When Bi2Cd2Se5 in P-3m1 is calculated with a Pourbaix diagram (r²SCAN+rVV10, with tabulated energies of ions and oxides), the max. dissolved or volatilized atom fraction (O and H not counted, pH 7, E = −0.7 to 0.7 V) is 67 %, the volume of oxygen-bearing solid products relative to the original volume at the maximum Pourbaix decomposition energy (pH 7, −0.7 to 0.7 V) is 0.0 and the maximum Pourbaix decomposition energy at pH 7 from −0.7 to 0.7 V is 0.60 eV/atom.

We ran a Pourbaix diagram (r²SCAN+rVV10, with tabulated energies of ions and oxides) on InGaSeS2 in Cmc21 and found that its max. dissolved or volatilized atom fraction (O and H not counted, pH 7, E = −0.7 to 0.7 V) is 60 %, its volume of oxygen-bearing solid products relative to the original volume at the maximum Pourbaix decomposition energy (pH 7, −0.7 to 0.7 V) is 0.8 and its maximum Pourbaix decomposition energy at pH 7 from −0.7 to 0.7 V is 1.91 eV/atom.

We ran a Pourbaix diagram (r²SCAN+rVV10, with tabulated energies of ions and oxides) on Bi4Te3Se3 in R-3m and found that its max. dissolved or volatilized atom fraction (O and H not counted, pH 7, E = −0.7 to 0.7 V) is 60 %, its volume of oxygen-bearing solid products relative to the original volume at the maximum Pourbaix decomposition energy (pH 7, −0.7 to 0.7 V) is 0.7 and its maximum Pourbaix decomposition energy at pH 7 from −0.7 to 0.7 V is 0.73 eV/atom.

We ran a Pourbaix diagram (r²SCAN+rVV10, with tabulated energies of ions and oxides) on OsSbSe in P21/c and found that its max. dissolved or volatilized atom fraction (O and H not counted, pH 7, E = −0.7 to 0.7 V) is 67 %, its volume of oxygen-bearing solid products relative to the original volume at the maximum Pourbaix decomposition energy (pH 7, −0.7 to 0.7 V) is 0.5 and its maximum Pourbaix decomposition energy at pH 7 from −0.7 to 0.7 V is 0.68 eV/atom.